Calculations on SrCo3Rh3As4 in P-6m2, hexagonal with r2SCAN yield a formation energy of -0.47 eV per atom.
Calculations on ZrPt(210) surface in P4/nmm, tetragonal with r2SCAN yield a workfunction of 3.79 eV.
Calculations on Ca7Ta8O27 in R3m, rhombohedral with HSE06 yield a net spin moment of 0.00 μ_B/atom.
Calculations on NaReN2F in P4/mmm, tetragonal with PBEsol yield a computed energy band gap of 0.00 eV.
Calculations on Mg4SnAs4 in Cmcm, orthorhombic with r²SCAN+rVV10 yield a formation energy of -0.55 eV per atom.
With r²SCAN+rVV10, we obtain for HfS3 in P21/m a bulk modulus K of 45 GPa.
Calculations on RaIrAl4 in Pmma, orthorhombic with r2SCAN yield a bulk modulus K of 60 GPa.
With HSE06, we obtain for ZnInO(BO3) in Pnma a computed energy band gap of 3.81 eV.
With r2SCAN, we obtain for Na3Mg2Zr8Cd3N4 in P-6m2, hexagonal a density ρ of 5.15 g/cm³, a decomposition energy (negative if stable) of 41 meV atom⁻¹, a cohesive energy per atom of 4.55 eV per atom and a D(EF) of 0.37 per eV per atom.
Calculations on the point defect V_O^{×} in CoSc2HfO6 in Ibca, orthorhombic with r²SCAN+U yield a total magnetic moment change ΔM upon vacancy formation of 0.00 μB.
With r2SCAN, we obtain for RbAgCuVS4 in Ama2, orthorhombic a modulus of rigidity (G) of 9 GPa and a modulus of elasticity of 23 GPa.
Calculations on Ir3PdSi2(110) surface in P-4m2, tetragonal with r2SCAN yield a workfunction of 5.08 eV.
With G₀W₀@r²SCAN, we obtain for shcherbinaite (V2O5) a computed lowest direct energy gap at the G0W0 level including spin–orbit interaction of 3.83 eV and a computed G₀W₀+SOC gap difference Eg(direct) − Eg(fundamental) of 0.28 eV.
Calculations on La4Ge2N in I4/mmm, tetragonal with RPBE yield an energy of nitrogen adsorption with the revised Perdew–Burke–Ernzerhof (RPBE) functional of -0.95 eV.
Calculations on LaMgNTe in R3m, rhombohedral with HSE06+D3 yield a formation energy of -1.35 eV per atom.
Calculations on Zn2TiON2(010) surface in Cmc21, orthorhombic with r2SCAN (remark: on (010), C next to Ti, H to O) yield an EFS(CH4 dissociation, adjacent fragments, r²SCAN) of -0.23 eV.
With r2SCAN, we obtain for Ti6N7(010) surface in Cm, monoclinic a surface formation energy of 1.30 J/m².
With HSE06, we obtain for MgBe2S3 in Cc, monoclinic a net spin moment of 0.00 μ_B/atom.
Calculations on BaAg(SO4)2 in C2/m, monoclinic with r2SCAN yield a volume per atom of 15.1 Å³/atom.
Calculations on the (0001) surface of MoHg7As6P7 in R3 with r²SCAN+rVV10 yield a surface formation energy of 0.29 J/m².
Calculations on Ni2Ga2Al(10-10) surface in P-3m1, trigonal (non-spin-polarized) with r2SCAN yield a surface formation energy of 1.73 J/m².
Calculations on CsSeH in P21/m, monoclinic with HSE06 yield a computed energy band gap of 3.66 eV.
With r2SCAN, we obtain for the (0001) surface of Ba3SrRu2O9 in P63/mmc (remark: perhaps lowered by a distortion) a surface formation energy of 0.88 J/m².
Calculations on Cs2PdTl2 in I4/mmm, tetragonal with optB86b-vdW yield a formation energy of -0.10 eV per atom.
With r2SCAN, we obtain for NbCr4N in P4/nmm, tetragonal a modulus of rigidity (G) of 141 GPa and a modulus of elasticity of 329 GPa.
With r2SCAN, we obtain for IrB2 in C2/m, monoclinic a modulus of rigidity (G) of 120 GPa and a modulus of elasticity of 317 GPa.
Calculations on LaSCl in R-3m, rhombohedral with r²SCAN+rVV10 yield a volume per atom of 28.7 Å³/atom. Experimentally, LaSCl (Pbcm) has a volume of 28.01 Å³/atom (diffraction).
Calculations on BaTe in P63/mmc, hexagonal with the study of doping limits (r²SCAN+rVV10, against HSE06's band edges) yield a Fermi-level limit for hole doping, measured upward from the top of the valence band of -0.51 eV and an n-type doping limit (E_CBM − EF) of -1.54 eV.
Calculations on D019 MgCd3(11-20) surface with r²SCAN+rVV10 yield a workfunction of 4.10 eV.
With HSE06, we obtain for CaMgHf2N4 in R-3m, rhombohedral a computed Eg^dir of 2.80 eV and a computed energy gap including spin-orbit interaction of 1.72 eV.
With HSE06, we obtain for Ag3VSe4 in P-43m, cubic a computed Eg^dir of 1.76 eV and a computed energy gap including spin-orbit interaction of 1.54 eV.
Calculations on GaAlSb2 in I-42d, tetragonal with HSE06 with spin-orbit coupling yield an offset of the lowest direct bandgap above the fundamental bandgap (HSE06 hybrid functional with spin–orbit interaction) of 0.16 eV and a decrease in the HSE06 bandgap on including SOC of 0.23 eV.